First-principles data

crystal  symmetry  case  functional  remark  result  measured
NaNCO  No. 8  -  DFT-LDA  doubtful: it includes the strain energy of another functional's geometry  formation energy from the elements -1.05 eV atom⁻¹  -
CSe₂  No. 64  -  PET-OMat-S+D3(BJ) (machine-learned potential)  doubtful: it relaxed to a cell whose proportions differ from the given one's by over 8%  formation energy from the elements 0.73 eV atom⁻¹  -
Fe2PdB2  P4/mbm  -  r²SCAN  -  net magnetic moment μ 1.01 μ_B/atom  -
Cu₃Sn  No. 139  -  HSE  -  calculated E_gap 0.00 eV  Cu3Sn (phase not stated): band gap 0 eV (a metal, no gap)
double perovskite Ba₂MnWO₆  -  -  GGA-PBEsol  not the ground state  G_Hill 59.54 GPa; modulus of elasticity (Hill average) 153.6 GPa; elastic constant C11 178.2 GPa; elastic constant C12 93.67 GPa; elastic constant C44 74.90 GPa; largest local magnetic moment (spin contribution) 4.365 μB  ordered moment 4.5 μB (cubic double perovskite, for Mn, 2 K, neutron powder diffraction)
Pd6Cu2B  Fm-3m  +2% biaxial strain in the (001) plane  GGA-PBEsol  -  cell volume per atom 13.6 Å^3/atom  -
S  R-3m  -  DFT-LDA  -  cell volume per atom 19.1 Å^3/atom  S (Fddd): volume 26.15 Å³/atom (293 K, diffraction)
CoPtNi₂Si₄  No. 6  +1% uniaxial strain along [100]  r²SCAN  -  N(E) within ~0.2 eV of E_F 0.255 states/eV per atom; uniaxial stress (+ tensile, − compressive) 1.838 GPa  -
C₄S₆  No. 14  at 6 GPa  PET-OMAD-S+D3(BJ) (machine-learned potential)  -  cell volume per atom 13.9 Å^3/atom  -
Mg₂SiGeO₆  No. 1  -  r²SCAN  doubtful  directionally averaged hole effective mass (harmonic mean) 1.681 m_e  -
ordered Hg₀.₆Zn₀.₄Se  No. 8  +3% uniaxial strain along [100]  GGA-PBEsol  -  calculated E_gap 0.00 eV  -
Nb₂GaC  No. 160  -  r2SCAN+SOC  -  formation energy from the elements -0.63 eV atom⁻¹  -